Computed values

r²SCAN gives TlBiS2 in R-3m a lattice constant a of 4.121 Å, a lattice constant c of 22.28 Å, a density of 7.261 g/cm³ and a mean distance to the nearest neighbour of 2.937 Å. As measured, it has a = 4.1, c = 21.9 Å (x-ray diffraction).

PBE gives InGa2AlO6 in R3, #146 a lattice constant a of 5.143 Å, a lattice constant c of 13.65 Å, a density of 6.009 g/cm³ and a mean distance to the nearest neighbour of 1.953 Å.

PBE gives HfZrNbN3 in Imm2, #44 (+1.5% (100) biaxial strain) a lattice constant a of 3.162 Å, a lattice constant b of 4.571 Å, a lattice constant c of 9.795 Å, a density of 9.493 g/cm³, a mean distance to the nearest neighbour of 2.250 Å and a shortest distance from Zr to its first shell of neighbours of 2.272 Å.

PBE+D3(BJ) gives SnPtSe4 in P2/m, #10 (external pressure of 6 GPa) a lattice constant a of 4.938 Å, a lattice constant b of 3.783 Å, a lattice constant c of 6.530 Å, a density of 8.571 g/cm³, a mean distance to the nearest neighbour of 2.543 Å and a mean distance from the Sn site to its 6 nearest neighbours of 2.684 Å.

r²SCAN gives ZrTi6N7 in C2/m, #12 (-0.8% (001) biaxial strain) a lattice constant a of 13.17 Å, a lattice constant b of 3.009 Å, a lattice constant c of 7.476 Å, a density of 5.756 g/cm³, a mean distance to the nearest neighbour of 2.092 Å and a shortest distance from Ti to its first shell of neighbours of 2.044 Å.

PBE predicts that KBiZr2O6 in Pmm2 has a lattice constant a of 4.144 Å, a lattice constant b of 8.415 Å, a lattice constant c of 4.252 Å, a density of 5.897 g/cm³ and a mean distance to the nearest neighbour of 2.157 Å.

PBE+D3(BJ) gives InBNSb in Cm (at 0.5 GPa) a lattice constant a of 4.432 Å, a lattice constant b of 5.718 Å, a lattice constant c of 5.987 Å, a density of 6.075 g/cm³, a mean distance to the nearest neighbour of 1.792 Å and a shortest distance from In to its first shell of neighbours of 2.277 Å.

PBEsol predicts that Mo (external pressure of 4 GPa) has a lattice constant a of 3.116 Å, a density of 10.53 g/cm³, a mean distance to the nearest neighbour of 2.699 Å, a shortest distance from Mo to its first shell of neighbours of 2.699 Å, a longest distance from Mo to its first shell of neighbours of 2.699 Å and a change in volume of -1.378 %. As measured, Mo (Im-3m) at ambient pressure has a = 3.147 Å (diffraction). As measured, Mo (bcc, Im-3m) at ambient pressure has a density of 10.2 g/cm³ (298 K).

PBE predicts that a two-dimensional crystal of SnBiSbTe4 has a lattice constant a of 4.412 Å, a mean distance to the nearest neighbour of 3.106 Å and a height between the outermost atoms of 11.23 Å.

r²SCAN predicts that TiMoS3 in P2_1/m, #11 (-0.75% (001) biaxial strain) has a lattice constant a of 6.091 Å, a lattice constant b of 3.261 Å, a lattice constant c of 8.771 Å, a density of 4.746 g/cm³, a mean distance to the nearest neighbour of 2.389 Å and a shortest distance from Mo to its first shell of neighbours of 2.340 Å.

r²SCAN gives BaCaTi2O6 in Fm-3m (-1.5% biaxial strain in the (111) plane) a lattice constant a of 7.803 Å, a density of 5.163 g/cm³, a mean distance to the nearest neighbour of 2.108 Å, a shortest distance from O to its first shell of neighbours of 1.950 Å, a longest distance from O to its first shell of neighbours of 1.951 Å and a strain normal to the (111) plane of 0.947 %.

LDA gives ordered AlP0.75As0.25 in Amm2, #38 (-1.2% (001) biaxial strain) a lattice constant a of 3.838 Å, a lattice constant b of 7.675 Å, a lattice constant c of 11.12 Å, a density of 2.797 g/cm³, a mean distance to the nearest neighbour of 2.358 Å and a shortest distance from As to its first shell of neighbours of 2.402 Å.

PBEsol gives A15 V3Si in Pm-3n a lattice constant a of 4.651 Å, a density of 5.971 g/cm³, a mean distance to the nearest neighbour of 2.394 Å, a shortest distance from Si to its first shell of neighbours of 2.600 Å and a longest distance from Si to its first shell of neighbours of 2.600 Å. When it is measured, a = 4.727 Å (A15) and the density is 5.67 g/cm³ (X-ray).

PBE gives rhombohedral KNbO3 in R3m, #160 a lattice constant a of 5.735 Å, a lattice constant c of 7.059 Å, a density of 4.460 g/cm³, a mean distance to the nearest neighbour of 2.071 Å, a shortest distance from O to its first shell of neighbours of 1.893 Å and a longest distance from O to its first shell of neighbours of 1.893 Å. In the lab, KNbO3 (rhombic, Amm2) shows a density of 4.64 g/cm³.

r²SCAN gives Sc2YGaAs4 in Pmmm, #47 (external pressure of 5 GPa) a lattice constant a of 3.832 Å, a lattice constant b of 5.529 Å, a lattice constant c of 7.675 Å, a density of 5.599 g/cm³, a mean distance to the nearest neighbour of 2.671 Å and a mean distance from the Ga site to its 6 nearest neighbours of 2.653 Å.

PBEsol gives LiNbO3 in Cc, #9 (external pressure of 12 GPa) a lattice constant a of 8.623 Å, a lattice constant b of 4.978 Å, a lattice constant c of 5.336 Å, a density of 5.089 g/cm³ and a mean distance to the nearest neighbour of 1.886 Å. Experiment gives LiNbO3 (point group 3m, R3c) at ambient pressure a density of 4.7 g/cm³ (single crystal).